Sn4In (space group Ccce, #68)
functional: PBE
formation energy: 0.10 eV/atom

Co4NbTi (space group F-43m, #216), Sn_{Nb} center, sublattice concentration 1/4
functional: RPBE
density of electronic states g(E) within roughly 0.4 eV on either side of the Fermi level: 1.419 states/eV per atom
spin polarisation of the electronic states near the Fermi level: -16.70 %
largest single-site spin moment (m_max): 0.449 μB

LuLaTe6, sheet, under +2.4% of biaxial strain in its plane
functional: PBEsol+SOC
remark: doubtful
density of electronic states g(E) within roughly 0.4 eV on either side of the Fermi level: 0.329 states/eV per atom

fluorite calcium difluoride, F_{i} (q = 0) center, periodic cell with 24 atoms
functional: PBEsol0
calculated HOMO-LUMO gap: 0.000 eV
total spin moment m_s of the cell: 1 μB
largest single-site spin moment (m_max): 0.520 μB

(001)-oriented rock-salt scandium monosulphide surface, 12.9-Å-thick slab
functional: PBEsol
work function: 2.91 eV

germanium disulphide (space group P4_2/nmc, #137), two-dimensional crystal, 3 layers thick
functional: LDA
calculated band gap: 0.96 eV
experiment: bulk GeS2 (phase not stated): band gap = 3.4 eV

In2Al3As5 (space group Cm), neutral As-on-Al antisite (site 3 of 3), 30-atom cell
functional: PBE0@PBE
calculated width of the largest electronic gap close to E_F: 1.450 eV
calculated HOMO-LUMO gap: 1.450 eV

fcc cobalt metal
functional: PBEsol
V/N: 10.4 Å^3/atom
experiment: volume = 11.13 Å³/atom (291 K, diffraction)

HfCdCl6 (space group R3, #146)
functional: PBE+D3(BJ)
remark: doubtful
electron band mass: 1.39 m_0

Ga3Te2Se, sheet
functional: BLYP
mixing energy relative to isostructural GaTe and GaSe sheets: 7.571 meV/atom

(100)-oriented Nb3TaN4 surface (space group Imm2, #44), 5.9-Å-thick slab
functional: r2SCAN
work function: 3.86 eV

hexagonal WC (space group P-6m2), neutral C interstitial, under +0.5% of biaxial strain in the (0001) plane, 36-atom cell
functional: PBE
largest displacement magnitude among host-lattice atoms: 0.665 angstrom

BiTeCl (space group P63mc)
functional: LDA
remark: doubtful: it includes the strain energy of another functional's geometry
formation energy: -0.70 eV/atom
experiment: formation enthalpy = -165 kJ/mol, or -0.571 eV per atom (give or take 0.023, at 298 K, from vapour pressures)

(11-20)-oriented AlGaIn3Sb5 surface (space group R3m, #160), 6.8-Å-thick slab
functional: r2SCAN
electron affinity (EA): 4.48 eV

Al2GaCaAs (space group P3m1, #156)
functional: PET-OMat-S (machine-learned potential)
V/N: 22.4 Å^3/atom

(110)-oriented zinc-blende gallium monophosphide surface (space group F-43m, #216), 11.5-Å-thick slab
functional: LDA
ionization potential: 5.41 eV
experiment: ionisation energy = 6.01 eV ((110) face)

VSeTe (space group P-3m1), sheet, 3 layers
functional: PBE+D2
DOS at E_F: 0.191 states/eV per atom
spin polarisation of the electronic states near the Fermi level: -34.57 %
largest single-site spin moment (m_max): 0.844 μB

NbSi3C4 (space group P3m1), B substituting for C (site 2 of 4), 1 in 16
functional: PET-OMAD-S (machine-learned potential)
substitution energy: 1.15 eV

VCrO3 (space group R3c, #161), Va_{Cr} (q = 0) center, periodic cell with 40 atoms
functional: r2SCAN
density of electronic states g(E) within roughly 0.4 eV on either side of the Fermi level: 0.296 states/eV per atom
spin polarisation of the electronic states near the Fermi level: -99.95 %
total spin moment m_s of the cell: 8 μB
largest single-site spin moment (m_max): 2.285 μB

M'-yttrium orthotantalate (space group P2/c, #13)
functional: LDA
V/N: 11.8 Å^3/atom
experiment: volume = 12.22 Å³/atom (diffraction)

HfMgSi2O7 (space group C2, #5), B_{Si} center, sublattice concentration 1/6
functional: PBE
substitution energy: 3.92 eV

Al3Ga2P4As (space group R3m, #160)
functional: PET-OMAD-S (machine-learned potential)
bulk modulus: 78 GPa

Bi3Se4, Te substituting for Se (6-fold site) in a sheet, 1 in 16
functional: PBE
unit-cell parameter a: 4.356 angstrom
distance between the outermost atomic planes: 10.35 angstrom
average bond length at the dopant site (6 nearest neighbors): 3.211 angstrom
relative change in area per atom: 0.598 %

MoCrB4 (space group Immm, #71)
functional: rSCAN
remark: doubtful: it includes the strain energy of another functional's geometry
formation energy: -0.32 eV/atom